alpha-W2C (P-3m1), -0.8% biaxial strain in the (0001) plane / DFT-PBEsol / density of states within about 0.2 eV of the Fermi level: 0.478 states/eV per atom / mean Fermi velocity: 6.949 10⁵ m/s / energy relative to the unstrained cell: 2.149 meV/atom / mean in-plane stress, positive in tension: -3.573 GPa
ordered Si$_{0.5}$Ge$_{0.5}$ (P6$_3$/mmc, No. 194) / DFT-PBE / density: 4.572 g/cm³ / mean distance to the nearest neighbour: 2.636 Å / lattice constant a: 3.781 Å / lattice constant c: 5.909 Å / mean distance from the Si site to its 6 nearest neighbours: 2.636 Å
Mn2NiAuSb2 (R3m), at 2 GPa / DFT-PBEsol / magnetic moment: 1.5 μB per atom
GeZrO$_4$ (Cmmm, No. 65) / GW (G₀W₀@LDA) / calculated smallest direct gap: 3.068 eV
Nb3WS4Se4, sheet, +1% uniaxial strain in its plane, at right angles to a shortest lattice vector / PET-OMat-S (machine-learned potential) / energy relative to the unstrained cell: 0.655 meV/atom / uniaxial stress, positive in tension: 0.673 N/m
SiC (P$\bar{6}$m2, No. 187), -1% uniaxial strain along [1-100] / GFN1-xTB (tight binding) (remark: doubtful) / hole mass (harmonic mean over directions): 4.868 m_e; vs expt.: SiC (6H, P63mc): hole mass 1 m_e (p-type, Hall measurements)
CoAl$_2$ (P$\bar{3}$m1, No. 164), at 8 GPa / EAM (force field) / volume: 12 Å³ per atom
NbFeCo3Cu3 (P-4m2), -3.6% uniaxial strain along [001], other dimensions held / DFT-PBEsol (remark: doubtful) / energy relative to the unstrained cell: 14.56 meV/atom
Pb$_5$C$_4$Ge (P3m1, No. 156) / DFT (LDA) / density of states within about 0.2 eV of the Fermi level: 0.220 states/eV per atom
ordered In$_{0.75}$Al$_{0.125}$Ga$_{0.125}$Te (Amm2, No. 38) / DFT-PBE / volume: 33 Å³ per atom
PdCuSn8 (C222), on the lattice of PdAuSn8 / DFT-PBE / density of states within about 0.2 eV of the Fermi level: 0.432 states/eV per atom
ordered Sn$_{0.5}$Ge$_{0.5}$Se$_2$, 2D sheet, +1.2% biaxial strain in its plane / HSEsol / electron affinity: 5.5 eV
ZrTiS2Se2, sheet, +2% uniaxial strain in its plane, at right angles to a shortest lattice vector, other dimensions held / DFT-PBE / electron affinity: 5.5 eV
LiAlHf$_2$O$_6$ (P4/mmm, No. 123) / DFT-r2SCAN / electron effective mass: 0.33 electron masses
ordered Mg$_{0.75}$Cd$_{0.125}$Zn$_{0.125}$O (P2/m, No. 10), +1.5% biaxial strain in the (010) plane, other dimensions held / HSE06@PBE / calculated smallest direct gap: 4.219 eV
ordered In$_{0.375}$Ga$_{0.25}$Al$_{0.375}$P (Cm, No. 8), +1.5% biaxial strain in the (001) plane, other dimensions held / DFT-r2SCAN (remark: doubtful) / electron effective mass: 0.15 electron masses
ordered Ge$_{0.2}$Si$_{0.8}$ (R3m, No. 160), -1% biaxial strain in the (10-10) plane / mBJ (remark: doubtful: the run may have ended in a false, metastable or unconverged electronic or spin state) / electron effective mass: 0.31 electron masses
PbZrO$_3$ (Amm2, No. 38), +3% biaxial strain in the (100) plane / DFT-PBEsol / volume: 15 Å³ per atom; vs expt.: unstrained PbZrO3 (Amm2): volume 14.36 Å³/atom (diffraction)
NaHg4As3 (P4/mmm) / DFT-PBE / density of states within about 0.2 eV of the Fermi level: 0.314 states/eV per atom
β-NiAl, +2% uniaxial strain along [111] / DFT-PBE / density of states within about 0.2 eV of the Fermi level: 0.427 states/eV per atom / mean Fermi velocity: 6.925 10⁵ m/s / energy relative to the unstrained cell: 4.108 meV/atom / uniaxial stress, positive in tension: 5.332 GPa
LuGaYN$_3$ (Imm2, No. 44) / DFT-PBE / longest distance from Y to its first shell of neighbours: 2.427 Å
ordered Hg$_{0.5}$Zn$_{0.5}$SnO$_3$ (R3, No. 146), -1.2% biaxial strain in the (0001) plane / DFT-PBEsol / calculated smallest direct gap: 0.650 eV
NiCuAl (I4mm) / PET-OMat-S (machine-learned potential) / volume: 12 Å³ per atom
BiAlO$_3$ (P6$_3$/mmc, No. 194) / DFT-PBE / electron effective mass: 0.27 electron masses
K$_2$Sn$_2$Se$_5$ (C2/c, No. 15), at 4.5 GPa / DFT-PBEsol (remark: doubtful: the k-points may have missed a band edge, or a crossing of bands) / hole mass (harmonic mean over directions): 0.815 m_e
C15 HfZn$_2$ (Fd$\bar{3}$m, No. 227) / DFT-r2SCAN / Poisson's ratio (Hill average): 0.265 / longitudinal speed of sound in a polycrystal: 4.478 km/s / transverse speed of sound in a polycrystal: 2.531 km/s / elastic Debye temperature: 332.0 K; vs expt.: Debye temperature 289 K (cubic Laves, MgCu2 type, calorimetric, low-temperature heat capacity)
SnSi7 (P3m1) / rev-vdW-DF2 / density of states within about 0.2 eV of the Fermi level: 0.086 states/eV per atom
IrAg$_2$NiAl$_4$ (Pmm2, No. 25) / DFT (LDA) / calculated band gap: 0.0 eV
LaPbAlNbO$_6$ (P4/nmm, No. 129) / DFT-r2SCAN / density: 7.638 g/cm³ / mean distance to the nearest neighbour: 2.076 Å / lattice constant a: 5.568 Å / lattice constant c: 7.881 Å
WMo$_2$Si$_6$ (C222, No. 21), +1% biaxial strain in the (010) plane / DFT-r2SCAN (remark: doubtful: the gap is so narrow that the bands may be crossed or inverted) / calculated smallest direct gap: 0.687 eV
Sb2Te3, sheet / DFT (LDA) / ionization energy: 5.1 eV
zinc-blende VN (F$\bar{4}$3m, No. 216) / CHGNet 0.3.0 (machine-learned potential) (remark: not the ground state) / volume: 11 Å³ per atom; vs expt.: VN (Fm-3m): volume 8.79 Å³/atom (diffraction)